1. defect stannite In₂HgTe₄: GW (G0W0@PBE) calculated band gap Eg 0.9 eV [experiment: band gap = 0.9 eV (defect stannite, single crystal, 300 K, direct, E perpendicular to c, electroreflectance)]
2. rhombohedral Sr₂N (space group R3̄m), (112̄0)-oriented surface, film thickness 9.5 Å: LDA N(E) within ~0.2 eV of EF 0.332 states/eV per atom
3. B1 TaC, (110)-oriented surface, film thickness 14.3 Å: PBE N(E) within ~0.2 eV of EF 0.377 states/eV per atom
4. rhombohedral Nb₃HfC₄ (space group R3̄m): r²SCAN N(E) within ~0.4 eV of EF 0.304 states/eV per atom
5. Na3AsS4 (space group P-421c): rev-vdW-DF2 (remark: doubtful: it includes the strain energy of another functional's geometry) E_f -0.9 eV/atom
6. monoclinic Al₆PAs₅ (space group Pm): PET-MAD-S 1.6 (machine-learned potential) polycrystalline shear wave velocity 3.426 km s⁻¹, Debye temperature from elastic constants 401.2 K
7. orthorhombic MoWO₆ (space group Pmc2₁), nanosheet, 1L: rVV10 cleavage energy Ecl 0.4 J/m^2
8. trigonal Ga₂InPAs₂ (space group P3m1), (112̄0)-oriented surface, film thickness 4.0 Å: PW91 EA 3.7 eV
9. trigonal IrScAs (space group P31m), neutral N interstitial defect, 27-atom simulation cell, with respect to the elemental phases: r²SCAN (remark: doubtful: it includes the strain energy of another functional's geometry) formation enthalpy 0.4 eV
10. epsilon-CoSi, (001)-oriented surface, film thickness 11.0 Å: PBEsol calculated band gap Eg 0.0 eV
11. monoclinic Nb₃Ta₂CN₄ (space group Cm), neutral Nb monovacancy (next to 3 C and 3 N), 30-atom supercell: PBEsol N(E) within ~0.4 eV of EF 0.288 states/eV per atom
12. VMoS₄, nanosheet: r²SCAN work function φ 6.1 eV
13. As2S3 (space group C2/m), neutral As vacancy (6-fold site), 30-atom cell, As-rich: PBE+D3 (remark: doubtful: it includes the strain energy of another functional's geometry) formation enthalpy 2.3 eV
14. LaY2BiSe4 (space group P4/mmm): LDA E_f -1.4 eV/atom
15. dhcp Al (space group P6₃/mmc), (0001)-oriented surface, film thickness 16.2 Å: EAM (force field) specific surface energy 0.9 J/m^2 [experiment: Al (phase not stated): mean surface energy = 1.08 J/m² (at melting point)]
16. trigonal In₃Sc₄GdO₁₂ (space group P3m1): PBE ρ 5.911 g/cm^3, ⟨dNN⟩ 2.164 Å, lattice parameter along the a axis 3.449 Å, lattice parameter c 23.82 Å, mean nearest-neighbour (NN) distance of gadolinium for a coordination number of 7 2.391 Å, mean nearest-neighbour (NN) distance of indium for a coordination number of 7 2.327 Å
17. Bi2S3 (space group R-3m), sheet, 1 layer: r²SCAN+D4 ionization potential (IP) 6.7 eV
18. orthorhombic Pb₂SeTe (space group Pmc2₁): MACE-MPA-0 (machine-learned potential) cell volume per atom 34 Å³/atom
19. trigonal Co₂PdSi₆ (space group P3̄m1), (101̄0)-oriented surface, film thickness 9.8 Å: CHGNet 0.3.0 (machine-learned potential) specific surface energy 1.1 J/m^2
20. Cu3Au-type Zn₃Mn, neutral H interstitial defect, 32-atom supercell, Mn-rich conditions: PBE (remark: not the ground state) formation enthalpy 0.4 eV
21. In2Al2P3Sb (space group Amm2): PBEsol bulk modulus 67 GPa
22. rhombohedral TaScC₂ (space group R3̄m): PBE (remark: without LO-TO splitting) ω_max(Γ) 704 1/cm
23. fcc Ru: RPBE N(E) within ~0.4 eV of EF 1.058 states/eV per atom
24. wurtzite ZnO, (101̄0)-oriented surface, film thickness 11.4 Å: r²SCAN EA 4.8 eV [experiment: electron affinity = 4.6 eV ((10-10) face)]
25. monoclinic Al₅GaTi₆ (space group C2/m): PBEsol minimum atomic pair distance r_min 2.779 Å
26. orthorhombic Al₆NbTi (space group Cmmm), neutral Nb on the Ti site, 48-atom supercell: r²SCAN N(E) within ~0.4 eV of EF 0.286 states/eV per atom
27. CdI2, S substituting for I in a sheet, under +1% of biaxial strain in its plane, 4.17% S: PBEsol ionization potential (IP) 6.3 eV
28. baddeleyite (ZrO₂), (001)-oriented surface, film thickness 5.2 Å: LDA ionization potential (IP) 7.5 eV
29. LaBiAl2O6 (space group P4/mmm): PBEsol directionally averaged hole effective mass (harmonic mean) 1.144 m_e, mixing energy relative to LaAlO₃ and BiAlO₃ in the Pm3̄m structure -3.326 meV per atom
30. B1 AlN, Mg on the Al site, substituted fraction x = 1/27: PBEsol lattice parameter along the a axis 4.054 Å, average distance from the dopant site to its 6 nearest neighbors 2.097 Å, per-atom volume change ΔV/V0 0.687 %
31. 1T-HfS2 (space group P-3m1), sheet, 5 layers: HSE06@PBE calculated band gap Eg 1.9 eV [experiment: HfS2 (P-3m1): band gap = 1.96 eV (n-type)]
32. rhombohedral SnGe₃ (space group R3m), (112̄0)-oriented surface, hydrogen-terminated film, 8.3 Å thick: PBEsol γ (relative to bulk and molecular H₂) 0.356 J/m^2